moncheite (platinum ditelluride) | MACE-MPA-0 (machine-learned potential) | volume per atom: 26.1 Å3/atom; vs experiment: volume 24.43 Å³/atom (diffraction)
La2AuCu (Pmn21) | SevenNet-l3i5 (machine-learned potential) | K0: 56 GPa
Fe4Cs7F15 (P21/c), point defect Al(Fe) (site 1 of 2), 1 of 8 replaced | r2SCAN | theoretical largest eigenvalue gap in the neighborhood of the Fermi level: 1.112 eV | theoretical electronic gap between occupied and empty levels: 0.050 eV
AgCo(10-10) surface (P-3m1), 4.7-Å-thick slab | r2SCAN | near-Fermi-level density of states (DOS, window half-width ≈ 0.2 eV): 0.590 states/eV per atom | spin polarisation near the Fermi level: -48.80 % | largest atomic spin magnetic moment: 2.057 Bohr magnetons